First-principles data

DFT (PBEsol) run on Al2LuO6Y (space group P4/mmm) finished: computed smallest direct gap = 3.538 eV
r2SCAN meta-GGA run on Ca2O6SnTi (space group P4/mmm), fixed Pb2TiSnO6 cell (remark: doubtful) finished: mean electron effective mass = 0.73 m_e
PBEsol+SOC run on Ni3Sb (space group P63/mmc), (0001) biaxial strain, ε∥ = +1.5%, ε⊥ = 0 finished: density of states within about 0.2 eV of the Fermi level = 0.835 states/eV per atom
DFT (PBE) run on AlBi2LuO6 (space group R3) finished: hole mass (harmonic mean over directions) = 1.535 m_e
DFT (PBE) run on BiSbSeTe2, atomically thin sheet (remark: doubtful) finished: ionization energy = 5.1 eV
DFT-LDA run on BrFePRb (space group Cc), +3% [001] uniaxial strain, lateral dimensions fixed (remark: doubtful) finished: density of states within about 0.2 eV of the Fermi level = 0.663 states/eV per atom
PET-OMat-S (machine-learned potential) run on ordered Zr0.5Hf0.5O2 (space group P-4m2), uniaxial strain ∥ [110]: +2.4% finished: volume = 12 Å³/atom
PET-OMat-S (machine-learned potential) run on MnNiPd2 (space group Pmm2) finished: bulk modulus = 143 GPa
DFT (PBE) run on MnFePtNi9 (space group P4mm) finished: lattice constant a = 3.593 Å, lattice constant c = 10.77 Å, density = 9.960 g/cm³, mean distance to the nearest neighbour = 2.512 Å
PBE0@PBE run on Bi2InS6Sb, atomically thin sheet (remark: doubtful) finished: ionization energy = 6.8 eV
DFT (PBE) run on Ru2TaTi (space group P4/mmm), fixed TiWRu2 cell finished: lowest optical phonon at the zone centre (negative if imaginary) = 125.3 cm⁻¹
DFT (PBEsol) run on R-Nb2O5 finished: mean distance from the Nb site to its first shell of neighbours = 1.935 Å
PET-OMat-S+D3(BJ) (machine-learned potential) run on t-Te, (0001) biaxial strain, ε∥ = -2.25%, ε⊥ = 0 finished: energy relative to the unstrained cell = 7.095 meV/atom, mean in-plane stress, positive in tension = -1.667 GPa
B3LYP run on BrCs2I5Si (space group I4mm) finished: computed smallest direct gap = 1.350 eV
rigid-ion Morse (force field) run on BaTiO3 (space group C2221), +1% uniaxial strain along [001] (remark: doubtful) finished: volume = 13 Å³/atom; vs experimental value: unstrained BaTiO3 (R3m): volume 12.85 Å³/atom (diffraction)
GW (G₀W₀@PBE) run on cubic perovskite BaO3Zr, at a pressure of 4.5 GPa finished: computed smallest direct gap = 4.823 eV; vs experimental value: BaO3Zr (cubic perovskite, Pm-3m) at ambient pressure: smallest direct gap 4.89 eV (UV-visible transmittance)
rev-vdW-DF2 run on 1T-PtS2 finished: elastic constant C33 = 27.70 GPa, elastic constant C44 = 36.34 GPa, Poisson's ratio (Hill average) = 0.197
LAK run on Co2LiO2S2 (space group Cm) finished: computed band gap = 0.0 eV
PBE+D3(BJ) run on W2Mo2SSe7 (space group P3m1), -0.5% biaxial strain in the (0001) plane finished: strain normal to the (0001) plane = 0.196 %
DFT (PBE) run on CrNbSe4 (space group P-6m2) (remark: doubtful: it includes the strain energy of another functional's geometry) finished: formation energy = -0.6 eV/atom
DFT (PBEsol) run on ordered Sn0.5Si0.5O2 (space group Cmmm) finished: lattice constant a = 6.278 Å, lattice constant b = 6.436 Å, lattice constant c = 2.956 Å, density = 5.860 g/cm³, mean distance to the nearest neighbour = 1.844 Å, shortest distance from Si to its first shell of neighbours = 1.770 Å
DFT-LDA run on Ta2NbSi6 (space group C222), -1% biaxial strain in the (001) plane finished: computed band gap = 0.0 eV
optB88-vdW run on Pt2S7SeSn2 (space group Cm), uniaxial strain ∥ [100]: +1.5% finished: computed band gap = 1.1 eV
DFT (PBEsol) run on cubic O2Zr finished: hole mass (harmonic mean over directions) = 0.698 m_e
DFT (PBEsol) run on 2H-CuInO2 (space group P63/mmc) (remark: without LO-TO splitting) finished: highest zone-center phonon frequency = 710 cm-1; vs experimental value: CuInO2 (3-layer polytype, R-3m): highest zone-centre phonon 678 cm⁻¹ (powder, Raman)
DFT (PBE) run on pyrite-type MgTe2, +1.5% (111) biaxial strain finished: volume = 30 Å³/atom; vs experimental value: unstrained MgTe2 (Pa-3): volume 28.89 Å³/atom (diffraction)
DFT (PBEsol) run on FeNdNi4 (space group P-6m2), at a pressure of 8 GPa finished: volume = 13 Å³/atom
SevenNet-l3i5+D3(BJ) (machine-learned potential) run on wurtzite InN (space group P63mc), +1% biaxial strain in the (11-20) plane finished: lowest optical phonon at the zone centre (negative if imaginary) = 83.86 cm⁻¹
DFT (PBEsol) run on PrAu2Cd (space group Fm-3m), +0.75% biaxial strain in the (001) plane (remark: not the ground state) finished: density = 12.56 g/cm³, mean distance to the nearest neighbour = 3.029 Å, shortest distance from Au to its first shell of neighbours = 3.029 Å, longest distance from Au to its first shell of neighbours = 3.029 Å, strain normal to the (001) plane = -0.987 %
DFT (PBEsol) run on 33R-SiC (space group R3m), +3% uniaxial strain along [11-20], other dimensions held finished: hole mass (harmonic mean over directions) = 0.569 m_e, energy relative to the unstrained cell = 13.54 meV/atom, uniaxial stress, positive in tension = 13.67 GPa; vs experimental value: unstrained SiC (6H, P63mc): hole mass 1 m_e (single overall value)
DFT (PBEsol) run on FePdPt2 (space group Pmmm) finished: lattice constant a = 3.823 Å, lattice constant b = 3.836 Å, lattice constant c = 3.865 Å, density = 16.18 g/cm³, mean distance to the nearest neighbour = 2.708 Å, shortest distance from Pt to its first shell of neighbours = 2.708 Å
PET-MAD-S 1.6 (machine-learned potential) run on ordered Si0.5Ge0.25Sn0.25 (space group Pmm2), shear strain of +4.5% between the [100] and [001] directions finished: energy relative to the unstrained cell = 7.586 meV/atom, shear stress = 2.223 GPa